Computed values

Q: What does G0W0@r2SCAN give for suredaite (PbSnS₃) (start: r²SCAN)?
A: The min. E_g^dir (G0W0, r2SCAN start) is 1.83 eV and the G₀W₀/r²SCAN gap difference E_g(direct) − E_g(fundamental) is 0.04 eV.
Experimentally, it has a band gap of 1.05 eV (orthorhombic).

Task: estimate the G0W0@r2SCAN result for trigonal Li₃CaV₃O₃H₉F₂₃ (P3, #143) (start: r²SCAN).
Answer: min. E_g^dir (G0W0, r2SCAN start) 8.50 eV and G₀W₀/r²SCAN gap difference E_g(direct) − E_g(fundamental) 0.00 eV

Q: What does G0W0@r2SCAN give for tetragonal InHf₂TaO₈ (I-42m, #121) (start: r²SCAN)?
A: The min. E_g^dir (G0W0, r2SCAN start) is 4.99 eV and the G₀W₀/r²SCAN gap difference E_g(direct) − E_g(fundamental) is 0.06 eV.

Q: What does G0W0@r2SCAN give for InAl(OH)2F4 (Imma)?
A: The min. E_g^dir (G0W0, r2SCAN start) is 8.40 eV and the G₀W₀/r²SCAN gap difference E_g(direct) − E_g(fundamental) is 0.00 eV.

Q: What does G0W0@r2SCAN give for tetragonal Cs₂Au₂Hg (I4/mmm, #139) (start: r²SCAN)?
A: The min. E_g^dir (G0W0, r2SCAN start) is 1.81 eV and the G₀W₀/r²SCAN gap difference E_g(direct) − E_g(fundamental) is 0.06 eV.

Q: What does G0W0@r2SCAN give for monoclinic Na₂Se₂O₇ (C2/c, #15)?
A: The min. E_g^dir (G0W0, r2SCAN start) is 7.18 eV and the G₀W₀/r²SCAN gap difference E_g(direct) − E_g(fundamental) is 0.00 eV.

Task: estimate the G0W0@r2SCAN result for monoclinic Sr₄Sb₂O₉ (P2₁/c, #14).
Answer: min. E_g^dir (G0W0, r2SCAN start) 4.53 eV and G₀W₀/r²SCAN gap difference E_g(direct) − E_g(fundamental) 0.08 eV

Q: What does G0W0@r2SCAN give for CsIO3 (R3m) (start: r²SCAN)?
A: The min. E_g^dir (G0W0, r2SCAN start) is 5.62 eV and the G₀W₀/r²SCAN gap difference E_g(direct) − E_g(fundamental) is 0.00 eV.
Experiment gives CsIO3 (R3m) a band gap of 4.2 eV (powder).

Q: What does G0W0@r2SCAN give for tetragonal Ca₂OClF (I-4m2, #119) (start: r²SCAN)?
A: The min. E_g^dir (G0W0, r2SCAN start) is 5.58 eV and the G₀W₀/r²SCAN gap difference E_g(direct) − E_g(fundamental) is 0.27 eV.

Q: What does G0W0@r2SCAN give for triclinic LiLu(NO₃)₄ (P1, #1)?
A: The min. E_g^dir (G0W0, r2SCAN start) is 8.85 eV and the G₀W₀/r²SCAN gap difference E_g(direct) − E_g(fundamental) is 0.00 eV.

Q: What does G0W0@r2SCAN give for Tm2S3 (Pnma) (remark: 4f levels left out)?
A: The min. E_g^dir (G0W0, r2SCAN start) is 1.84 eV and the G₀W₀/r²SCAN gap difference E_g(direct) − E_g(fundamental) is 0.00 eV.

Task: estimate the G0W0@r2SCAN result for K3NaAg4(NO3)4F4 (P1).
Answer: min. E_g^dir (G0W0, r2SCAN start) 5.37 eV and G₀W₀/r²SCAN gap difference E_g(direct) − E_g(fundamental) 0.20 eV

Task: estimate the G0W0@r2SCAN result for orthorhombic FrNdCdPo₂Te (Cmcm, #63) (start: r²SCAN) (remark: 4f levels left out).
Answer: min. E_g^dir (G0W0, r2SCAN start) 2.20 eV and G₀W₀/r²SCAN gap difference E_g(direct) − E_g(fundamental) 0.00 eV

Q: What does G0W0@r2SCAN give for tetragonal CsHgF₂ (P4/mmm, #123)?
A: The min. E_g^dir (G0W0, r2SCAN start) is 5.12 eV and the G₀W₀/r²SCAN gap difference E_g(direct) − E_g(fundamental) is 0.60 eV.

Q: What does G0W0@r2SCAN give for monoclinic AlClF₄ (P2₁/c, #14)?
A: The min. E_g^dir (G0W0, r2SCAN start) is 7.71 eV and the G₀W₀/r²SCAN gap difference E_g(direct) − E_g(fundamental) is 0.00 eV.

Q: What does G0W0@r2SCAN give for Mg5Te4S (I-4) (start: r²SCAN)?
A: The min. E_g^dir (G0W0, r2SCAN start) is 4.13 eV and the G₀W₀/r²SCAN gap difference E_g(direct) − E_g(fundamental) is 0.00 eV.

Q: What does G0W0@r2SCAN give for triclinic RbSrSi₂NH₆F₂₂ (P1, #1) (start: r²SCAN)?
A: The min. E_g^dir (G0W0, r2SCAN start) is 10.96 eV and the G₀W₀/r²SCAN gap difference E_g(direct) − E_g(fundamental) is 0.00 eV.

Task: estimate the G0W0@r2SCAN result for monoclinic Cs₂TlInS₄ (C2, #5).
Answer: min. E_g^dir (G0W0, r2SCAN start) 3.76 eV and G₀W₀/r²SCAN gap difference E_g(direct) − E_g(fundamental) 0.00 eV

Q: What does G0W0@r2SCAN give for triclinic NaTi₂Ge₂NOF₁₈ (P1, #1)?
A: The min. E_g^dir (G0W0, r2SCAN start) is 7.70 eV and the G₀W₀/r²SCAN gap difference E_g(direct) − E_g(fundamental) is 0.02 eV.

Q: What does G0W0@r2SCAN give for rhombohedral Li₆BeV₃O₃H₆F₂₃ (R3, #146) (start: r²SCAN)?
A: The min. E_g^dir (G0W0, r2SCAN start) is 8.85 eV and the G₀W₀/r²SCAN gap difference E_g(direct) − E_g(fundamental) is 0.01 eV.

Q: What does G0W0@r2SCAN give for InI (Cmcm) (start: r²SCAN)?
A: The min. E_g^dir (G0W0, r2SCAN start) is 2.00 eV and the G₀W₀/r²SCAN gap difference E_g(direct) − E_g(fundamental) is 0.08 eV.

Task: estimate the G0W0@r2SCAN result for GaAl3O6 (P-1).
Answer: min. E_g^dir (G0W0, r2SCAN start) 7.26 eV and G₀W₀/r²SCAN gap difference E_g(direct) − E_g(fundamental) 0.19 eV
As measured, GaAl3O6 (alloy, R-3c) has a band gap of 7.88 eV (film, XPS energy-loss onset).

Q: What does G0W0@r2SCAN give for MgSnP2 (I-42d) (start: r²SCAN)?
A: The min. E_g^dir (G0W0, r2SCAN start) is 2.29 eV and the G₀W₀/r²SCAN gap difference E_g(direct) − E_g(fundamental) is 0.00 eV.

Task: estimate the G0W0@r2SCAN result for trigonal Y₆ZnGe₂S₁₄ (P3, #143).
Answer: min. E_g^dir (G0W0, r2SCAN start) 3.47 eV and G₀W₀/r²SCAN gap difference E_g(direct) − E_g(fundamental) 0.00 eV